r2SCAN+rVV10 gives triclinic BaCl6Rb2 [P-1] a bulk modulus of 20 GPa.
r2SCAN predicts that Co2P-type FeMnP has a bulk modulus of 188 GPa.
r2SCAN predicts that pyrite-type O2Pt has a bulk modulus of 289 GPa. Measurements on it find a bulk modulus of 314 GPa.
r2SCAN predicts that monoclinic Bi2La5O12 [C2/m] has a bulk modulus of 121 GPa.
r2SCAN gives Sc4FeAl3 [Im-3m] a bulk modulus of 78 GPa.
r2SCAN predicts that tetragonal Cu2GeS4Sr [I-42m] has a bulk modulus of 61 GPa.
r2SCAN gives CaAl2As2O7 [R-3c] a bulk modulus of 78 GPa.
r2SCAN predicts that hexagonal S3SeY4 [P63/mmc] has a bulk modulus of 94 GPa.
r2SCAN+rVV10 predicts that T′-phase CuLa2O4 has a bulk modulus of 144 GPa. Measurements on CuLa2O4 (Cmce) find a bulk modulus of 114.5 GPa (polycrystal, 298 K, high-density powder samples).
r2SCAN predicts that AlB2-type B2Zr [P6/mmm] has a bulk modulus of 243 GPa. In experiments on it, the bulk modulus is 240.1 GPa (single crystal, 300 K, rectangular parallelepiped resonance).
r2SCAN gives tetragonal N5UZr4 [I4/m] a bulk modulus of 229 GPa.
r2SCAN gives Ag3NSeO3 [R3c] a bulk modulus of 54 GPa.
r2SCAN+rVV10 gives BaCaPb [Pnma] a bulk modulus of 29 GPa.
r2SCAN gives monoclinic As2Mg4O9 [P21/c] a bulk modulus of 99 GPa.
r2SCAN predicts that tetragonal BO4Ta [I41/amd] has a bulk modulus of 299 GPa.
r2SCAN gives monoclinic GdMgNaO6W [P21] a bulk modulus of 139 GPa.
r2SCAN predicts that Sr2Hf3S8 [C2/m] has a bulk modulus of 57 GPa.
r2SCAN gives tetragonal ErPRh [I41md] a bulk modulus of 148 GPa.
r2SCAN predicts that olivine-type ErGeNaO4 has a bulk modulus of 101 GPa.
r2SCAN predicts that orthorhombic BiO4Sb [Pnna] has a bulk modulus of 125 GPa.
r2SCAN gives orthorhombic MoZn5 [Cmmm] a bulk modulus of 130 GPa.
r2SCAN predicts that orthorhombic C2GaTi4 [Cmcm] has a bulk modulus of 179 GPa.
r2SCAN gives K2(NO2)(NO3) [P1] a bulk modulus of 15 GPa.
r2SCAN predicts that monoclinic Mo3Nd2O12 [C2/c] has a bulk modulus of 65 GPa.
r2SCAN+rVV10 predicts that tetragonal Cu2RhTi [P4mm] has a bulk modulus of 183 GPa.
r2SCAN+U gives Ca7Ni12WO32 [P1] a bulk modulus of 138 GPa.
PBEsol predicts that tetragonal Nb2Ta2Ti [I4/mmm] has a bulk modulus of 173 GPa.
r2SCAN predicts that orthorhombic Ag3AsS4 [Pmn21] has a bulk modulus of 47 GPa.
r2SCAN gives Ca2Ir2Ga [Immm] a bulk modulus of 101 GPa.
r2SCAN gives TiIrBe2 [Fm-3m] a bulk modulus of 201 GPa.
r2SCAN gives triclinic Li8Mg7MoO16Rb8 [P1] a bulk modulus of 54 GPa.
r2SCAN predicts that tetragonal CeN6Nb2Sr2 [I4/mmm] has a bulk modulus of 149 GPa.